Calculated properties

According to GGA-PBE, MgO2V (space group R-3m, No. 166) has a volume of 10.1 Å³ per atom.
At the optB86b-vdW level, AuClSe2 (space group Cmcm, No. 63) shows a volume of 22.9 Å³ per atom.
According to r²SCAN, LiRh2Tl (space group Fm-3m, No. 225) has a volume of 15.4 Å³ per atom.
At the r²SCAN level, S2SeTm2 (space group C2, No. 5) shows a volume of 25.2 Å³ per atom.
At the r²SCAN level, FePtSb (space group F-43m) shows a volume of 19.4 Å³ per atom.
According to GGA-PBE, Gd4N2S3 (space group Pnnm, No. 58) has a volume of 21.1 Å³ per atom.
At the GGA-PBE level, BBeNbO (space group Cm, No. 8) shows a volume of 10.4 Å³ per atom.
According to r2SCAN+rVV10, Cs2RhS2 (space group Ibam) has a volume of 30.9 Å³ per atom.
According to r2SCAN+D4, P4S5 (space group P21) has a volume of 24.6 Å³ per atom. When P4S5 (P21/m) is measured, the volume is 23.20 Å³/atom (diffraction).
At the r²SCAN level, Na5Cd4Pb11 (space group P4/mmm) shows a volume of 27.4 Å³ per atom.
At the r²SCAN level, Al4CaIrSi2 (space group P4/mmm, No. 123) shows a volume of 17.9 Å³ per atom.
At the r²SCAN level, MgNa2S4Sn (space group P2/m, No. 10) shows a volume of 20.3 Å³ per atom.